Computed values

Calculations on CaS2O6 (R3) with HSE06+D3 yield a lattice constant a of 5.610 Å, a lattice constant c of 17.03 Å, a density of 2.149 g/cm³, a mean distance to the nearest neighbour of 1.545 Å and a mean spacing of the layers of 5.677 Å.
With hybrid DFT (HSE06), we obtain for Pd3W(100) surface (Pmmn) (4.5 Å film) (remark: doubtful: it includes the strain energy of another functional's geometry) a surface energy of 1.84 J/m².
With DFT (r2SCAN), we obtain for neutral H in an interstitial position (H_i) in Ge5Sn (P21) (24-atom cell) a largest shift of a host atom of 0.635 Å.
With HSE12s, we obtain for a (0001) surface slab of Al3Cr (about 9 Å thick) a density of states within about 0.2 eV of the Fermi level of 0.273 states/eV per atom, a spin polarisation near the Fermi level of -49.41 % and a largest spin moment on one atom of 3.805 μB.
Calculations on Mn substituting for Pt in L12 TiPt3 (Pm-3m) (1 in 24) with DFT-PBEsol yield a substitution energy of 0.61 eV.
With DFT (r2SCAN), we obtain for Ag4Se5Sn2 (C2/m) a density of states within about 0.4 eV of the Fermi level of 0.458 states/eV per atom.
Calculations on Ag3KTe2 (C2/m) with DFT (r2SCAN) yield a volume of 28.0 Å³ per atom. Measurements on it find a volume of 27.66 Å³/atom (diffraction).
Calculations on Pt-site Cd (Cd_Pt) in L1₁-ordered CuPt (25% Cd) with EV93 yield a density of states within about 0.4 eV of the Fermi level of 0.475 states/eV per atom.
With DFT-PBEsol, we obtain for FeHf4(100) surface (I4/m) (11.5 Å film) a surface energy of 2.08 J/m².
Calculations on AlCuZr(11-20) surface (P-6m2) (4.2 Å film) with WC yield a density of states within about 0.4 eV of the Fermi level of 1.103 states/eV per atom.
With rev-vdW-DF2, we obtain for Ag-site Pd (Pd_Ag) in AgMoNb2Ru4 (P4/mmm) (1 in 4) a density of states within about 0.4 eV of the Fermi level of 0.925 states/eV per atom.
With DFT-PBEsol, we obtain for Pt4Ta3 (I4/mmm) (remark: without LO-TO splitting) a top optical phonon of 187 cm⁻¹.
With rSCAN, we obtain for AlCsSe2(001) surface (C2/c) (11.1 Å film) (remark: doubtful: it includes the strain energy of another functional's geometry) a surface energy of 0.43 J/m².
Calculations on NbNi5 (F-43m) with hybrid DFT (HSE06) yield a density of states within about 0.4 eV of the Fermi level of 0.467 states/eV per atom, a shear modulus (Hill average) of 106.6 GPa, a Young's modulus (Hill average) of 277.1 GPa, an elastic constant C11 of 359.4 GPa, an elastic constant C12 of 166.4 GPa and an elastic constant C44 of 113.9 GPa.
With DFT (r2SCAN), we obtain for Al2Cu4Ni(11-20) surface (R3m) (5.3 Å film) a mean distance to the nearest neighbour of 2.408 Å, a distance between the film's outermost nuclei of 4.198 Å and a shortest distance between two atoms of 2.297 Å.
With N12, we obtain for the (100) surface of Rb3AuSn4 (Pmmn) (17.7 Å film) an electron affinity of 2.41 eV.